First-principles data

- trigonal BAlPSb (P3m1, trigonal): PET-OMAD-S (machine-learned potential) formation energy -0.07 eV/atom
- beta′-AgCd: GGA-PBE (remark: without LO-TO splitting) highest zone-center phonon 135 cm-1
- trigonal HfZr2CN2 (P3m1, trigonal): PET-OMAD-S (machine-learned potential) volume 12.0 Å³/atom
- tetragonal LaPO4 (I41/amd, tetragonal): GGA-PBEsol bulk modulus 124 GPa [observed: LaPO4 (P21/c): bulk modulus = 117 GPa (polycrystal)]
- Ta3Sn (Pm-3n): GGA-PBEsol formation energy -0.08 eV/atom
- sylvite (KCl): GW (G0W0@PBE) computed smallest direct gap 8.054 eV [observed: band gap = 8.5 eV (NaCl type)]
- zeta′-Au5Sn: GGA-PBEsol resistivity times mean free path, ρλ (along c) 16.61 10⁻¹⁶ Ω m²
- C11b Ti2Pd: GGA-PBEsol volume 15.5 Å³/atom [observed: volume = 16.00 Å³/atom (diffraction)]